First-principles data

[PBE+D3(BJ)] ReMoSSe3 in P3m1: density = 8.197 g/cm^3, avg. NN distance r_NN = 2.485 Å, cell parameter a = 3.202 Å, lattice constant c = 12.57 Å, mean bond length between the Re site and its 6 nearest neighbours = 2.529 Å
[DFT (PBE)] NbZrO4 in P-4m2: density = 6.165 g/cm^3, avg. NN distance r_NN = 2.059 Å, cell parameter a = 3.594 Å, lattice constant c = 5.175 Å, mean bond length between the Nb site and its 4 nearest neighbours = 2.044 Å
[r2SCAN+D3(BJ)] Se2Te2TiW in P3m1: density = 7.488 g/cm^3, avg. NN distance r_NN = 2.612 Å, cell parameter a = 3.504 Å, lattice constant c = 13.45 Å, mean bond length between the Ti site and its 6 nearest neighbours = 2.648 Å
[DFT (PBE)] ordered Sn0.75Ge0.25Te in Pm-3m: density = 6.176 g/cm^3, avg. NN distance r_NN = 3.160 Å, cell parameter a = 6.321 Å, mean bond length between the Ge site and its 6 nearest neighbours = 3.160 Å
[DFT (PBE)] BaC2 in R-3m: density = 4.567 g/cm^3, avg. NN distance r_NN = 1.870 Å, cell parameter a = 5.226 Å, lattice constant c = 7.442 Å, shortest interatomic distance involving Ba = 3.078 Å [measured: BaC2 (tetragonal, I4/mmm): density = 3.895 g/cm³ (X-ray)]
[DFT (PBEsol)] Co3Cu3NbOs in P-4m2: density = 11.25 g/cm^3, avg. NN distance r_NN = 2.553 Å, cell parameter a = 3.625 Å, lattice constant c = 7.305 Å, mean bond length between the Os site and its 12 nearest neighbours = 2.556 Å
[DFT (PBE)] Cl3P3Sr2Zr2 in Amm2: density = 3.685 g/cm^3, avg. NN distance r_NN = 2.672 Å, cell parameter a = 6.162 Å, unit cell dimension b = 6.225 Å, lattice constant c = 13.09 Å, average distance from the P site to its first coordination shell = 2.498 Å
[DFT (PBEsol)] GePb2Se3 in P3m1, ordered, space group P3m1, 17% unlike pairs: density = 7.718 g/cm^3, cell parameter a = 4.170 Å, lattice constant c = 20.69 Å
[DFT (PBEsol)] zinc-blende AsGa: density = 5.293 g/cm^3, avg. NN distance r_NN = 2.452 Å, cell parameter a = 5.662 Å, mean bond length between the As site and its 4 nearest neighbours = 2.452 Å [measured: density = 5.32 g/cm³ (zincblende, 300 K), a = 5.65 Å (300 K)]
[DFT (PBEsol)] SrFe2P2 in I4/mmm: density = 5.473 g/cm^3, avg. NN distance r_NN = 2.374 Å, cell parameter a = 3.779 Å, lattice constant c = 11.10 Å, mean bond length between the P site and its 4 nearest neighbours = 2.176 Å [measured: a = 3.825, c = 11.612 Å (crystal structure determination)]
[DFT (PBE)] zinc-blende GaSb in F-43m, +1.5% (110) biaxial strain: density = 5.183 g/cm^3, avg. NN distance r_NN = 2.702 Å, shortest center-to-vertex distance in the Ga coordination polyhedron = 2.702 Å, longest center-to-vertex distance in the Ga coordination polyhedron = 2.721 Å, ε_⊥ (normal to the (110) plane) = -0.755 % [measured: unstrained GaSb (F-43m): density = 5.6137 g/cm³ (single crystal, 298 K)]
[DFT (PBE)] GeRu in Pm-3m: density = 10.32 g/cm^3, avg. NN distance r_NN = 2.628 Å, cell parameter a = 3.034 Å, mean bond length between the Ge site and its 8 nearest neighbours = 2.628 Å
[DFT (PBE)] O2Ti in P42/nmc: density = 4.333 g/cm^3, avg. NN distance r_NN = 1.895 Å, cell parameter a = 3.394 Å, lattice constant c = 5.315 Å, mean bond length between the Ti site and its 4 nearest neighbours = 1.895 Å [measured: O2Ti (rutile, P42/mnm): density = 4.2 g/cm³ (293 K)]
[DFT (PBEsol)] Cr3PPb in P-421m (remark: doubtful): density = 8.601 g/cm^3, avg. NN distance r_NN = 2.363 Å, cell parameter a = 5.584 Å, lattice constant c = 4.881 Å, mean bond length between the Pb site and its 14 nearest neighbours = 2.968 Å
[DFT (PBEsol)] Ge4O8WZr in P2/m: density = 5.988 g/cm^3, avg. NN distance r_NN = 1.954 Å, cell parameter a = 7.061 Å, unit cell dimension b = 2.966 Å, lattice constant c = 9.183 Å, β (conventional cell) = 90.41 deg
[DFT (PBEsol)] NbO4V in P21: density = 5.752 g/cm^3, avg. NN distance r_NN = 1.996 Å, cell parameter a = 4.909 Å, unit cell dimension b = 4.970 Å, lattice constant c = 5.022 Å, β (conventional cell) = 101.6 deg
[PBE+D3(BJ)] ScTaCl8 in P2: density = 3.221 g/cm^3, avg. NN distance r_NN = 2.342 Å, cell parameter a = 6.113 Å, unit cell dimension b = 7.252 Å, lattice constant c = 6.209 Å, β (conventional cell) = 107.4 deg
[rVV10] GeGa3SbS7 in P3m1: density = 4.173 g/cm^3, avg. NN distance r_NN = 2.546 Å, cell parameter a = 3.707 Å, lattice constant c = 21.00 Å, mean bond length between the Ga site and its 6 nearest neighbours = 2.580 Å
[DFT-LDA] corundum O3V2: density = 5.499 g/cm^3, avg. NN distance r_NN = 1.921 Å, cell parameter a = 4.707 Å, lattice constant c = 14.15 Å, mean bond length between the V site and its 6 nearest neighbours = 1.961 Å [measured: density = 4.87 g/cm³ (corundum, given as specific gravity), a = 4.952, c = 14.003 Å (corundum, single crystal, metallic phase)]
[DFT-LDA] ordered Cd0.5Zn0.5Te in P-4m2: density = 6.090 g/cm^3, avg. NN distance r_NN = 2.643 Å, cell parameter a = 4.357 Å, lattice constant c = 6.220 Å, mean bond length between the Te site and its 4 nearest neighbours = 2.678 Å
[DFT (PBEsol)] ordered Zr0.5Hf0.5O2 in R-3m: density = 8.638 g/cm^3, avg. NN distance r_NN = 2.176 Å, cell parameter a = 3.567 Å, lattice constant c = 17.47 Å, mean bond length between the Hf site and its 8 nearest neighbours = 2.177 Å
[r2SCAN meta-GGA] BeP2SY2 in P-6m2: density = 3.103 g/cm^3, avg. NN distance r_NN = 2.390 Å, cell parameter a = 4.123 Å, lattice constant c = 10.21 Å, mean bond length between the Y site and its 6 nearest neighbours = 2.859 Å
[DFT (PBEsol)] InGa3N4 in P-4m2: density = 6.407 g/cm^3, avg. NN distance r_NN = 1.979 Å, cell parameter a = 3.256 Å, lattice constant c = 9.291 Å, mean bond length between the N site and its 4 nearest neighbours = 2.002 Å
[DFT-LDA] SiZrO4 in Pmmn: density = 5.157 g/cm^3, avg. NN distance r_NN = 1.866 Å, cell parameter a = 3.083 Å, unit cell dimension b = 3.524 Å, lattice constant c = 10.86 Å, mean bond length between the Si site and its 8 nearest neighbours = 2.152 Å [measured: SiZrO4 (zircon, I41/amd): density = 4.7 g/cm³ (298 K)]
[DFT (PBE)] PtFe5 in P4/mmm: density = 10.48 g/cm^3, avg. NN distance r_NN = 2.502 Å, cell parameter a = 2.902 Å, lattice constant c = 8.922 Å, mean bond length between the Fe site and its 12 nearest neighbours = 2.633 Å
[DFT (PBE)] MgO2Pd in Pmna: density = 5.451 g/cm^3, avg. NN distance r_NN = 2.026 Å, cell parameter a = 5.403 Å, unit cell dimension b = 4.180 Å, lattice constant c = 4.390 Å, mean bond length between the Mg site and its 4 nearest neighbours = 2.022 Å
[DFT (PBEsol)] rock-salt BaS in Fm-3m, +2% axial strain in the [001] direction: density = 4.347 g/cm^3, avg. NN distance r_NN = 3.162 Å, shortest center-to-vertex distance in the S coordination polyhedron = 3.162 Å, longest center-to-vertex distance in the S coordination polyhedron = 3.235 Å, mean transverse normal strain = -0.279 % [measured: unstrained BaS (cubic, Fm-3m): density = 4.3 g/cm³ (293 K)]
[r2SCAN+D3(BJ)] AlPSe4 in I222: density = 3.709 g/cm^3, avg. NN distance r_NN = 2.246 Å, cell parameter a = 5.951 Å, unit cell dimension b = 5.977 Å, lattice constant c = 9.411 Å, mean bond length between the Se site and its 2 nearest neighbours = 2.304 Å
[DFT (PBEsol)] V2NbCN2 in Immm: density = 6.968 g/cm^3, avg. NN distance r_NN = 2.068 Å, cell parameter a = 2.958 Å, unit cell dimension b = 4.242 Å, lattice constant c = 8.920 Å, mean bond length between the V site and its 6 nearest neighbours = 2.086 Å
[DFT (PBE)] KYHf2O6 in Amm2: density = 6.883 g/cm^3, avg. NN distance r_NN = 2.144 Å, cell parameter a = 8.249 Å, unit cell dimension b = 5.751 Å, lattice constant c = 5.910 Å, average distance from the Y site to its first coordination shell = 2.228 Å
[DFT (PBE)] CSi15 in Amm2: density = 2.373 g/cm^3, avg. NN distance r_NN = 2.249 Å, cell parameter a = 3.773 Å, unit cell dimension b = 15.08 Å, lattice constant c = 10.66 Å, average distance from the Si site to its first coordination shell = 2.328 Å
[r2SCAN meta-GGA] Mg3Zn4O7 in Cm, Cm order with 43% unlike pairs: density = 4.475 g/cm^3, avg. NN distance r_NN = 1.968 Å, cell parameter a = 14.06 Å, unit cell dimension b = 3.228 Å, lattice constant c = 7.878 Å, β (conventional cell) = 112.1 deg